DFT results

Rh2YGe2 (space group I4/mmm)
functional: PBEsol, at 300 K with vibrations
PBEsol volume at 300 K including vibrational effects: 17.24 Å³/atom
observed: volume 17.18 Å³/atom (diffraction)

Mg2Sr2LiN3 (space group P63/mmc)
functional: PBEsol, at 300 K with vibrations
PBEsol volume at 300 K including vibrational effects: 14.46 Å³/atom

Cs2NbPb2Sn3 (space group Cmcm)
functional: PBEsol, at 300 K with vibrations
PBEsol volume at 300 K including vibrational effects: 43.50 Å³/atom

Ni16Sc6Si7 G-phase
functional: PBEsol, at 300 K with vibrations
PBEsol volume at 300 K including vibrational effects: 12.61 Å³/atom

TaYRa2O6 (space group Fm-3m)
functional: PBEsol, at 300 K with vibrations
PBEsol volume at 300 K including vibrational effects: 15.42 Å³/atom

HoNa2RbBr6 (space group C2)
functional: PBEsol, at 300 K with vibrations
PBEsol volume at 300 K including vibrational effects: 38.17 Å³/atom

tricalcium tungstate (space group R-3)
functional: PBEsol, at 300 K with vibrations
PBEsol volume at 300 K including vibrational effects: 13.85 Å³/atom
observed: Ca3WO6 (P21/c): volume 12.91 Å³/atom (diffraction)

ThP2 (space group Pnma)
functional: PBEsol, at 300 K with vibrations
PBEsol volume at 300 K including vibrational effects: 21.21 Å³/atom

Zn4Cu3Pt (space group I4/mmm)
functional: PBEsol, at 300 K with vibrations
PBEsol volume at 300 K including vibrational effects: 12.98 Å³/atom

Ag3F2 (space group C2/m)
functional: PBEsol, at 300 K with vibrations
PBEsol volume at 300 K including vibrational effects: 15.93 Å³/atom

HfZn2Ca2N4 (space group R-3m)
functional: PBEsol, at 300 K with vibrations
PBEsol volume at 300 K including vibrational effects: 12.53 Å³/atom

hexagonal elpasolite Cs2NaAlF6 (space group R-3m)
functional: PBEsol, at 300 K with vibrations
PBEsol volume at 300 K including vibrational effects: 16.81 Å³/atom
observed: volume 16.46 Å³/atom (diffraction)